Calculated properties

PBE run on NbMo (space group Cmmm) finished: length of lattice vector a = 3.233 Å, cell length b = 4.603 Å, cell length c = 4.526 Å, density = 9.311 g/cm^3, ⟨dNN⟩ = 2.781 Å, shortest interatomic distance = 2.781 Å
PBEsol run on rock-salt ScS finished: length of lattice vector a = 5.143 Å, density = 3.760 g/cm^3, ⟨dNN⟩ = 2.572 Å, shortest interatomic distance = 2.572 Å [lab value: a = 5.19 Å (NaCl type, 298 K), density 3.59 g/cm³ (pycnometry)]
PBE run on Zn2Mn3O8 (space group P63mc), Ag substituting for Zn (4-fold site), 1 in 4 finished: length of lattice vector a = 5.812 Å, cell length c = 9.677 Å, average of the 4 shortest interatomic distances from the doping site = 2.118 Å, change in cell volume per atom = 3.289 %
PBEsol run on tetragonal AgCu2Cl3 (space group No. 119) finished: length of lattice vector a = 3.774 Å, cell length c = 17.30 Å, density = 4.599 g/cm^3, ⟨dNN⟩ = 2.336 Å, shortest interatomic distance = 2.292 Å
PBE run on vacancy-ordered double perovskite Cs2WCl6 finished: length of lattice vector a = 10.55 Å, density = 3.751 g/cm^3, ⟨dNN⟩ = 2.690 Å, shortest interatomic distance = 2.391 Å [lab value: a = 10.326 Å (synchrotron powder X-ray diffraction)]
PBE+D3(BJ) run on monoclinic HfSSe (space group No. 10) finished: length of lattice vector a = 5.943 Å, cell length b = 3.662 Å, cell length c = 6.327 Å, density = 6.985 g/cm^3, ⟨dNN⟩ = 2.585 Å, cell angle beta (conventional cell) = 91.16 degrees
PBEsol run on PtAgCuZn, thin film exposing the (110) face, ~9 Å thick, indexed on the ordered crystal's axes finished: length of lattice vector a = 4.699 Å, cell length b = 5.398 Å, ⟨dNN⟩ = 2.595 Å, thickness between the outermost atoms = 6.983 Å
PBE run on orthorhombic MgAg3 (space group No. 65) finished: length of lattice vector a = 6.041 Å, cell length b = 7.715 Å, cell length c = 3.112 Å
LDA run on hexagonal RbC8 (space group No. 191) finished: length of lattice vector a = 4.923 Å, cell length c = 5.435 Å, density = 2.643 g/cm^3, ⟨dNN⟩ = 1.604 Å, shortest interatomic distance = 1.421 Å
PBEsol run on hexagonal ordered Ge1.5Si1.5N4 (space group No. 174), Ga_Ge center, substitution level 1/6 finished: length of lattice vector a = 7.860 Å, cell length c = 2.995 Å, average of the 4 shortest interatomic distances from the doping site = 1.882 Å, change in cell volume per atom = 0.900 %
PBE run on rhombohedral ordered Ba0.5Sr0.5F2 (space group No. 166), Y_Ba center, substitution level 1/4 finished: length of lattice vector a = 4.233 Å, cell length c = 20.80 Å, average of the 8 shortest interatomic distances from the doping site = 2.328 Å, change in cell volume per atom = -3.953 %
PBE run on Pd, In_Pd center, substitution level 1/27 finished: length of lattice vector a = 3.953 Å, average of the 12 shortest interatomic distances from the doping site = 2.804 Å, change in cell volume per atom = 1.079 %
PBE run on Sb2SeTe2, S_Se center in a sheet, substitution level 1/7 finished: length of lattice vector a = 4.227 Å, thickness between the outermost atoms = 7.296 Å, average of the 3 shortest interatomic distances from the doping site = 2.706 Å, change in the in-plane area per atom = -0.320 %
PBEsol run on B1 ZnO, H_O center, 12.5% H-doped finished: length of lattice vector a = 4.285 Å, average of the 6 shortest interatomic distances from the doping site = 2.152 Å, change in cell volume per atom = 1.387 %
PBEsol run on wurtzite SiC, ε_biaxial = -0.75%, strain plane (0001) finished: length of lattice vector a = 3.052 Å, cell length c = 5.056 Å [lab value: unstrained SiC (α, hexagonal, P63mc): a = 3.082, c = 5.039 Å]
r²SCAN run on rhombohedral ordered AlAs0.5Sb0.5 (space group No. 160), Ge_Sb center, substitution level 1/7 finished: length of lattice vector a = 4.149 Å, cell length c = 20.64 Å, average of the 4 shortest interatomic distances from the doping site = 2.447 Å, change in cell volume per atom = -1.823 %
PBEsol run on triclinic Na2H6SeSO10 (space group No. 1) finished: length of lattice vector a = 5.541 Å, cell length b = 5.564 Å, cell length c = 8.043 Å
PBE run on TiAs (space group P63/mmc), Ta substituting for Ti, 1 in 16 finished: length of lattice vector a = 3.658 Å, cell length c = 12.07 Å, average of the 6 shortest interatomic distances from the doping site = 2.625 Å, change in cell volume per atom = 0.225 %
PBE run on rhombohedral Mg3ZnN (space group No. 166) finished: length of lattice vector a = 6.064 Å, cell length c = 7.420 Å
PBEsol run on rhombohedral ScZnAlO4 (space group No. 160), Sn_Al center, substitution level 1/4 finished: length of lattice vector a = 3.274 Å, cell length c = 25.55 Å, average of the 5 shortest interatomic distances from the doping site = 2.084 Å, change in cell volume per atom = 4.635 %
r²SCAN run on InAlSbAs (space group P3m1), Ge substituting for In (next to 3 As and 1 Sb), 1 in 9 finished: length of lattice vector a = 4.313 Å, cell length c = 21.35 Å, average of the 4 shortest interatomic distances from the doping site = 2.586 Å, change in cell volume per atom = -0.823 %
PBEsol run on triclinic ordered Hf0.25Zr0.75S2 (space group No. 1) finished: length of lattice vector a = 6.005 Å, cell length b = 6.082 Å, cell length c = 6.362 Å
r²SCAN run on trigonal CdBe3S3Se (space group No. 156), As_S center (site 1 of 3), substitution level 1/12 finished: length of lattice vector a = 3.627 Å, cell length c = 12.40 Å, average distance from the dopant atom to the nearest neighboring atom = 2.198 Å, change in cell volume per atom = 0.379 %
PBE run on trigonal TaNbSi (space group No. 156) finished: length of lattice vector a = 3.355 Å, cell length c = 5.458 Å, density = 9.425 g/cm^3, ⟨dNN⟩ = 2.558 Å, shortest interatomic distance = 2.553 Å